Ga2AgGe (P4/mmm, #123)
functional: MS-B86bl
volume: 18.0 Å³ per atom

MnScAsO (P4/nmm, #129), under biaxial strain of +1% in the (001) plane
functional: CHGNet 0.3.0 (machine-learned potential)
volume: 15.9 Å³ per atom

ZnAuHf4 (Cmmm, #65)
functional: GAM
volume: 20.5 Å³ per atom

Al2BAs2Sb (Imm2, #44)
functional: PBEsol
volume: 21.2 Å³ per atom

CaSrSb4 (P-1, #2), under biaxial strain of +0.5% in the (001) plane
functional: PET-OMat-S (machine-learned potential)
volume: 31.1 Å³ per atom

KInAg2F4 (Pm)
functional: PET-MAD-S 1.6 (machine-learned potential)
volume: 16.4 Å³ per atom

RbIF6 (R-3m, #166)
functional: TM
volume: 16.7 Å³ per atom

GaInS2 (Pmn2_1, #31)
functional: PBEsol
volume: 21.2 Å³ per atom

AlGaS2Se (Cm, #8)
functional: HSE06
volume: 23.4 Å³ per atom

defect chalcopyrite Ga2CdS4 (I-4, #82)
functional: MACE-MPA-0 (machine-learned potential)
volume: 23.6 Å³ per atom
lab value: volume 22.37 Å³/atom (diffraction)

Mo2PtNi (Pmm2)
functional: optPBE-vdW
volume: 14.6 Å³ per atom

cubic InN, under biaxial strain of -3% in the (110) plane
functional: PBEsol
volume: 15.0 Å³ per atom
lab value: unstrained InN (P63mc): volume 15.39 Å³/atom (diffraction)

Ga2In3P5 (R3m, #160)
functional: r2SCAN
volume: 23.5 Å³ per atom

CaSrF4 (I4_1/amd, #141)
functional: vdW-DF2
volume: 15.7 Å³ per atom

InZn2HfLi2 (I4/mmm, #139)
functional: HSE06
volume: 17.1 Å³ per atom

CoNiGe2Si2 (R3m, #160)
functional: SevenNet-l3i5 (machine-learned potential)
volume: 14.0 Å³ per atom